Calculated properties

Compound & Symmetry & System & Functional & Remark & Result & measured \\
\hline
L10 FePt & - & - & PBEsol & - & average volume per atom 13.4 Å³ per atom & volume = 13.80 Å³/atom (diffraction) \\
BiLaSr & No. 139 & (100)-oriented surface, film thickness 7.3 Å & PBE & - & surface energy 0.63 J/m^2 & - \\
MoRu3 & P63/mmc & (0001) surface, 8.6 Å film & PBE & doubtful: it includes the strain energy of another functional's geometry & surface energy 2.40 J/m^2 & - \\
Ga2AlN3 & Cmc21 & neutral Ga-on-Al antisite, 24-atom cell & HSE06@PBE & - & calculated widest band gap in the vicinity of the Fermi level 3.861 eV; calculated energy of the lowest unoccupied state relative to the highest occupied state 3.861 eV & Ga2AlN3 (alloy, P63mc): band gap = 4.09 eV (film, photoluminescence peak) \\
In3MgPt4Zn4 & No. 25 & - & PBEsol & - & formation enthalpy -0.44 eV atom⁻¹ & - \\
BCo2 & No. 140 & (101)-oriented surface, film thickness 6.4 Å & PBEsol & - & mean NN distance 2.035 Å; geometric slab thickness excluding atomic radii 5.148 Å; shortest nearest-neighbor distance 1.993 Å & - \\
Si6VW2 & No. 69 & (001)-oriented surface, film thickness 13.6 Å & RPBE & doubtful: it includes the strain energy of another functional's geometry & surface energy 2.15 J/m^2 & - \\
Al4As6Ga3P & No. 8 & - & r2SCAN & doubtful: it includes the strain energy of another functional's geometry & formation enthalpy -0.56 eV atom⁻¹ & - \\
ScVC2 & R-3m & (11-20) surface, 4.6 Å film & PBE & - & mean NN distance 2.056 Å; geometric slab thickness excluding atomic radii 3.185 Å; shortest nearest-neighbor distance 1.967 Å & - \\
YGa3N4 & Pm & - & PBE & - & calculated E_g 1.16 eV & - \\
Bi2SeTe2 & No. 166 & two-dimensional structure, 2-layer-thick film & PBE+D4 & - & electron effective mass 0.08 m_0 & - \\
ordered ScAl0.5Ga0.5O3 & No. 146 & - & LDA & doubtful & hole conductivity effective mass (directional harmonic mean) 1.984 m_0 & - \\
O8PbSn3 & No. 65 & (100)-oriented surface, film thickness 3.4 Å & PBEsol & - & mean NN distance 2.055 Å; geometric slab thickness excluding atomic radii 2.641 Å; shortest nearest-neighbor distance 2.039 Å & - \\
O2Si & No. 33 & (010)-oriented surface, film thickness 7.1 Å & PBE & - & electron affinity χ 4.52 eV & O2Si (amorphous): electron affinity = 0.9 eV (300 K, approximate) \\
α-CsCl & Pm-3m & (110) surface, 5.6 Å film & RPBE & - & E_vac − E_VBM 5.25 eV & CsCl (Pm-3m): ionisation energy = 7.71 eV (photoelectric threshold) \\
NbS & No. 187 & (11-20)-oriented surface, film thickness 6.5 Å & PBEsol & - & vacuum work function 4.00 eV & - \\
C4Nb2TaTi & No. 10 & V_Nb^0 (site 1 of 2), 32 atoms per supercell & r2SCAN+rVV10 & - & mean density of states in a window of roughly ±0.4 eV centred on E_F 0.255 states/eV per atom & - \\
cubic B12Sc & - & (001)-oriented surface, film thickness 3.7 Å & PW91 & doubtful: it includes the strain energy of another functional's geometry & surface energy 3.69 J/m^2 & - \\
C5Mo2TaW2 & No. 156 & H_i^0, 40 atoms per supercell & r2SCAN & - & maximum atomic displacement in the host lattice 0.041 Å & - \\
BiO3Ru & No. 161 & Sn_Bi, 1 in every 6 substituted & PET-MAD-S 1.6 (machine-learned potential) & - & substitution energy -0.29 eV & - \\
PdSb2 & Pa-3 & (001) surface, 9.8 Å film & PBEsol & - & mean density of states in a window of roughly ±0.2 eV centred on E_F 0.420 states/eV per atom & - \\
TeZn & - & film with its surfaces parallel to the (10-10) planes, thickness t ≈ 11 Å & HSE06@PBE & - & calculated minimum direct band gap 2.371 eV & - \\
AsCa3Sb & No. 221 & - & PBE & - & calculated E_g 0.39 eV & - \\
1T-Cl2Fe & - & two-dimensional structure, 4-layer-thick film & rev-vdW-DF2 & - & mean NN distance 2.450 Å; thickness between the outermost atoms 20.43 Å; average spacing between neighboring layers 5.868 Å & - \\
C3Ge2Si5 & No. 5 & - & PBEsol & - & unit-cell edge length a 10.59 Å; b 4.826 Å; c-axis lattice parameter 7.549 Å & - \\
ordered Ge1.5Si1.5N4 & No. 146 & H_i^0, 28-atom cell, μ_i = μ_i(pure element) & PBE+D3(BJ) & doubtful: it includes the strain energy of another functional's geometry & defect formation enthalpy ΔH_f 2.20 eV & - \\
ordered Ga0.5Al0.5N & No. 160 & (11-20)-oriented surface, film thickness 6.3 Å & LDA & - & E_vac − E_VBM 6.02 eV & - \\
YScAlInN4 & Pmm2 & - & LDA & - & average volume per atom 11.5 Å³ per atom & - \\
ordered AlP0.8As0.2 & No. 160 & S_P (site 1 of 4), 1 in every 12 substituted & PBE & doubtful & total spin magnetic moment of the cell 0.103 Bohr magnetons; largest atomic spin magnetic moment 0.009 Bohr magnetons & - \\
B27-BTi & - & (001)-oriented surface, film thickness 9.0 Å & LDA & - & vacuum work function 3.91 eV & - \\
Ge3SSeTe & No. 156 & (11-20)-oriented surface, film thickness 6.0 Å & HSE06 & - & E_vac − E_VBM 4.87 eV & - \\
CeS2Ti & No. 166 & (11-20)-oriented surface, film thickness 3.7 Å & PBEsol & - & vacuum work function 2.95 eV & - \\